Calculated properties

[HSE06] SrBiO2Br(100) surface [Cmcm, orthorhombic], 11.7-Å-thick slab: EA = 4.2 eV
[PBEsol] AgCu2Sn2(100) surface [C2/m, monoclinic], 11.6-Å-thick slab: theoretical electronic band gap = 0.0 eV
[PBEsol] ZnSiO3 [C2/m, monoclinic]: effective mass of electrons = 0.33 m_e
[PBEsol+D3] Ag3Sb(100) surface [Pmmn, orthorhombic], 9.8-Å-thick slab (remark: doubtful: it includes the strain energy of another functional's geometry): surface energy σ = 1.1 J m-2
[r²SCAN] ordered Ga0.5Al0.5Sb0.5As0.5 [I2_12_12_1, orthorhombic] (remark: doubtful: it includes the strain energy of another functional's geometry): ΔH_mix relative to GaAlSb2 (P-4m2) and GaAlAs2 (P-4m2) = 18.22 meV atom⁻¹
[PBEsol] alpha-Fe: cell volume per atom = 11 A^3/atom; vs expt.: volume 11.84 Å³/atom (diffraction)
[LDA] Si, V_Si^0, relative to the pure elements, supercell of 54 atoms (remark: doubtful: it includes the strain energy of another functional's geometry): formation energy = 3.3 eV; vs expt.: Si (Fd-3m): vacancy formation energy 3.6 eV (error 0.5 eV)
[PBEsol] PtAu [P4/mmm, tetragonal] (remark: doubtful): average DOS within approximately ±0.4 eV of the Fermi level = 0.797 states/eV per atom, ΔE_mix vs. Fm-3m Pt and Fm-3m Au = 90.78 meV atom⁻¹
[PBE+D3(BJ)] NbWS2Se2 [Cm, monoclinic], Sb_S (next to 2 Nb and 1 W), site fraction 1/12 (remark: doubtful: the average over energy may be far from the value at the Fermi level itself, and can even change the other way): average DOS within approximately ±0.4 eV of the Fermi level = 0.433 states/eV per atom
[PBE] ordered Sc0.75Ga0.25N [Pm, monoclinic], O_N (next to 5 Sc), site fraction 1/16: cell length a = 4.527 Å, lattice parameter b = 3.627 Å, cell length c = 6.361 Å, average bond length at the dopant site (5 nearest neighbors) = 2.219 Å, atomic volume change ΔΩ/Ω_0 = -0.247 %
[r²SCAN] TaVMo8Ge3Si3 [C2, monoclinic]: density = 9.256 g/cc, avg. NN distance r_NN = 2.534 Å, cell length a = 10.91 Å, lattice parameter b = 9.751 Å, cell length c = 4.918 Å, conventional-cell β = 116.8 deg
[PBEsol] CsCl-type RbBr [Pm-3m], (110) surface, 8.6 Å film: EA = 1.6 eV
[PBE] NaNO2(010) surface [Imm2, orthorhombic], 5.5-Å-thick slab: surface energy σ = 0.3 J m-2
[rev-vdW-DF2] β-H2NiO2, 2D form, layer number N = 1: valence band maximum below the vacuum level = 2.6 eV
[PBE] PbAs2O6 [P-31m, trigonal], Ge_As, site fraction 1/6 (remark: doubtful: it includes the strain energy of another functional's geometry): ΔE_sub = -0.1 eV
[r²SCAN] FeSe2(001) surface [Pa-3, cubic], 5.7-Å-thick slab (remark: doubtful): theoretical E_g (direct) = 0.445 eV
[PBE+D3(BJ)] WSeTe [Pm, monoclinic], 2D form, layer number N = 1: valence band maximum below the vacuum level = 4.8 eV
[MS2] Ti2RuAl3 [I-4m2, tetragonal]: average DOS within approximately ±0.4 eV of the Fermi level = 0.506 states/eV per atom
[r2SCAN+D3(BJ)] AgO(101) surface [P4_2/mmc, tetragonal], 8.3-Å-thick slab: average DOS within approximately ±0.2 eV of the Fermi level = 0.560 states/eV per atom
[PBE] Y2ScInN4 [R-3m], (11-20) surface, 6.8 Å film: EA = 2.6 eV
[WC] Ru2N(11-20) surface [R-3m, rhombohedral], 6.8-Å-thick slab: average DOS within approximately ±0.2 eV of the Fermi level = 1.108 states/eV per atom
[rev-vdW-DF2] ordered W0.5Mo0.5Se0.25Te1.75 [Pm, monoclinic], Te_W^0 (next to 2 Mo and 6 Te), 24-atom supercell: average DOS within approximately ±0.4 eV of the Fermi level = 0.382 states/eV per atom
[HSE06@PBE] HfSnO4(100) surface [Cmmm, orthorhombic], 10.3-Å-thick slab: theoretical electronic band gap = 2.7 eV
[r²SCAN] PdNiGeSi(001) surface [P2_1, monoclinic], 16.7-Å-thick slab: average DOS within approximately ±0.2 eV of the Fermi level = 0.386 states/eV per atom